Task: estimate the PET-MAD-S 1.6 (machine-learned potential) result for orthorhombic Be2Hg2STe3 in Pmm2.
Answer: volume 26 Å³ per atom

Q: What does PET-MAD-S 1.6 (machine-learned potential) give for HfTi2C3 in P-3m1?
A: The G_H is 98.38 GPa, the VRH-averaged elastic modulus E is 248.0 GPa, the elastic stiffness coefficient c11 is 248.7 GPa, the elastic stiffness coefficient c12 is 153.5 GPa, the elastic stiffness coefficient c13 is 77.65 GPa and the elastic stiffness coefficient c33 is 452.9 GPa.

Q: What does HSE06 hybrid DFT give for tetragonal Ir2PdAl3 in P4/mmm?
A: The density of states N(E) averaged over approximately E_F ± 0.2 eV is 0.140 states/eV per atom.

Q: What does r2SCAN meta-GGA give for cubic AuZnGe in F-43m?
A: The electrical resistivity at 300 K is 14 uOhm cm.

Task: estimate the MACE-MPA-0 (machine-learned potential) result for B4 zinc monoxide ((10-10) in-plane biaxial strain of -2.4%).
Answer: volume 12 Å³ per atom
In the lab, unstrained ZnO (P63mc) shows a volume of 11.80 Å³/atom (diffraction).

Task: estimate the TASK result for NaGaGe in P63/mmc.
Answer: harmonic average of the effective mass of holes over crystal directions 0.114 m₀

Q: What does LDA (VWN) give for tetragonal Ta2CuAl in I4/mmm?
A: The density of states N(E) averaged over approximately E_F ± 0.2 eV is 0.469 states/eV per atom and the mean magnitude of the group velocity on the Fermi surface is 5.186 10⁵ m/s.

Task: estimate the HSE12s result for orthorhombic HfCuGaAl in Pmmm.
Answer: calculated band gap E_g 0.0 eV

Task: estimate the Stillinger-Weber (force field) result for tetragonal ordered ZnS0.25Se0.75 in I-42m (+1% strain applied along the [001] axis).
Answer: elastic strain energy 0.462 meV/atom and stress along the uniaxial loading direction (positive for tension) 0.680 GPa

Q: What does DFT-LDA give for trigonal K2PbSnSb2 in P3m1?
A: The incompressibility is 25 GPa.

Task: estimate the PET-OMAD-S (machine-learned potential) result for hexagonal Hg3STe2 in P63mc.
Answer: frequency of the lowest Γ-point optical mode (negative values denote imaginary frequencies) 11.79 cm-1

Q: What does PET-MAD-S 1.6 (machine-learned potential) give for monoclinic In3AsSeS in C2?
A: The highest Γ-point phonon frequency of the simulation cell is 179.6 cm-1.